r2SCAN+rVV10 gives Na2LiBi (space group P63/mmc) a calculated band gap of 0.5 eV.

r2SCAN gives Mo2BP (space group Amm2) a formation enthalpy of -0.5 eV atom⁻¹.

PBE gives PrOs2Si2 (space group I4/mmm) a mean atomic volume of 18 Å³ per atom. As measured, it has a volume of 17.20 Å³/atom (diffraction).

PBE predicts that Ca2IrN3 (space group I4mm) has a volumetric mass density of 5.51 g/cm3, an energy relative to the most stable decomposition products of -4 meV per atom, a cohesive energy of 5.05 eV atom⁻¹ and an electronic DOS g(EF) of 0.04 per eV per atom.